DFT results

We ran r²SCAN on Hf2N2Po (P21/c) and found that its average volume per atom is 19.0 Å^3/atom.
We ran r2SCAN+U on triclinic VFeO<sub>4</sub> (P-1) and found that its average volume per atom is 13.0 Å^3/atom. Experiment gives it a volume of 12.85 Å³/atom (diffraction).
We ran r2SCAN+U on Rb12AuU5Br36 (P-1) and found that its average volume per atom is 37.3 Å^3/atom.
We ran r2SCAN+rVV10 on monoclinic MoV<sub>2</sub>HfO<sub>10</sub> (Pc) and found that its average volume per atom is 16.0 Å^3/atom.
When triclinic Co<sub>4</sub>(H<sub>2</sub>PO<sub>3</sub>)(H<sub>3</sub>PO<sub>2</sub>)(H<sub>2</sub>PO<sub>2</sub>)<sub>2</sub>Cl<sub>5</sub>·3H<sub>2</sub>O (P1) is calculated with r2SCAN+U+rVV10, the average volume per atom is 11.6 Å^3/atom.
We ran r2SCAN+rVV10 on orthorhombic YCa<sub>2</sub>KTe<sub>4</sub> (Cmmm) and found that its average volume per atom is 33.5 Å^3/atom.
When monoclinic PtNi<sub>3</sub>Si<sub>4</sub> (P2<sub>1</sub>/m) is calculated with r²SCAN, the average volume per atom is 12.7 Å^3/atom.
When tetragonal Pa<sub>5</sub>Tl<sub>4</sub>O<sub>15</sub> (P4/mmm) is calculated with r²SCAN, the average volume per atom is 17.2 Å^3/atom.
When monoclinic Ga<sub>2</sub>ZnPbCaGeO<sub>8</sub> (Pc) is calculated with r²SCAN, the average volume per atom is 13.7 Å^3/atom.
When monoclinic CrGaO<sub>3</sub> (C2/m) is calculated with r²SCAN, the average volume per atom is 10.5 Å^3/atom.
We ran GGA-PBEsol on hexagonal MoTa<sub>7</sub>N<sub>8</sub> (P-6m2) and found that its average volume per atom is 10.5 Å^3/atom.
We ran r²SCAN on orthorhombic Nb<sub>18</sub>N<sub>19</sub> (Pmm2) and found that its average volume per atom is 11.0 Å^3/atom.
When tetragonal Al<sub>3</sub>Sc<sub>4</sub>Li (P4/mmm) is calculated with r²SCAN, the average volume per atom is 19.5 Å^3/atom.
When tetragonal Ba<sub>4</sub>RbO<sub>4</sub> (I4/m) is calculated with r²SCAN, the average volume per atom is 25.0 Å^3/atom.
When tetragonal PdBi<sub>2</sub>O<sub>4</sub> (P4/ncc) is calculated with HSE, the average volume per atom is 16.1 Å^3/atom. Measurements on it find a volume of 15.68 Å³/atom (diffraction).
We ran r²SCAN on Pb2CuNb3O10 (I41/amd) and found that its average volume per atom is 13.7 Å^3/atom.
We ran r2SCAN+U on K18Ni10Sn11O40 (P1) and found that its average volume per atom is 13.4 Å^3/atom.
We ran r2SCAN+rVV10 on tetragonal Be<sub>4</sub>N<sub>2</sub>HF (I-42m) and found that its average volume per atom is 7.6 Å^3/atom.
When monoclinic FeOF (P2/m) is calculated with r2SCAN+U, the average volume per atom is 10.9 Å^3/atom.
We ran r²SCAN on orthorhombic Ni<sub>2</sub>Co<sub>2</sub>N (Pmma) and found that its average volume per atom is 10.0 Å^3/atom.
When HoRh2P2 (I4/mmm) is calculated with r²SCAN, the average volume per atom is 15.7 Å^3/atom.
We ran r²SCAN on monoclinic V<sub>2</sub>NaO<sub>5</sub> (C2/m) and found that its average volume per atom is 12.8 Å^3/atom. In the lab, V2NaO5 (Pmmn) shows a volume of 12.12 Å³/atom (diffraction).
We ran r2SCAN+rVV10 on trigonal Dy<sub>2</sub>CdO<sub>2</sub>B<sub>2</sub>H<sub>8</sub>Br<sub>2</sub> (P-3) and found that its average volume per atom is 12.4 Å^3/atom.
We ran r²SCAN on K3TeF (Pm-3m) and found that its average volume per atom is 29.0 Å^3/atom.
We ran r²SCAN on GaTiF7 (Imma) and found that its average volume per atom is 14.0 Å^3/atom.
When Sc6Cu16Al7 (Fm-3m) is calculated with r²SCAN, the average volume per atom is 14.5 Å^3/atom.
When tetragonal Co<sub>2</sub>LuB<sub>2</sub> (I4/mmm) is calculated with r²SCAN, the average volume per atom is 11.0 Å^3/atom.
When B2 RuSi is calculated with GGA-PBEsol, the average volume per atom is 12.3 Å^3/atom.
When rutile-type ZrO<sub>2</sub> is calculated with HSE, the average volume per atom is 12.8 Å^3/atom. As measured, ZrO2 (P21/c) has a volume of 11.70 Å³/atom (diffraction).
We ran r²SCAN on orthorhombic Ti<sub>4</sub>Sr<sub>3</sub>O<sub>11</sub> (Cmmm) and found that its average volume per atom is 11.7 Å^3/atom.
When tetragonal CrBa<sub>3</sub>O<sub>5</sub> (I4/mcm) is calculated with r2SCAN+U, the average volume per atom is 17.3 Å^3/atom.
We ran r²SCAN on rhombohedral Ga<sub>2</sub>Ta<sub>3</sub>C<sub>2</sub> (R-3m) and found that its average volume per atom is 14.0 Å^3/atom.